We ran r²SCAN+rVV10 on CsMn2AsPo in I4mm and found that its atomic volume is 29.6 A^3/atom.
We ran r²SCAN+rVV10 on CS3Cl4 in P-1 and found that its atomic volume is 27.7 A^3/atom.
We ran DFT (r2SCAN) on YSbOSe2 in C2/m and found that its atomic volume is 23.0 A^3/atom.
When Rb2NbF6 (P-3m1) is measured, the volume is 17.03 Å³/atom (293 K, diffraction). When Rb2NbF6 in P-3m1 is calculated with DFT (r2SCAN), the atomic volume is 16.8 A^3/atom.